Calculations on Nb4H3Se2S6 (space group P6_3/mmc, No. 194) with LDA yield an energy of formation of -1.00 eV per atom.
Calculations on LaCuSe2 (space group P2_1/c, No. 14) with r²SCAN yield a volume of 23.4 Å³ per atom. Measurements on it find a volume of 23.06 Å³/atom (diffraction).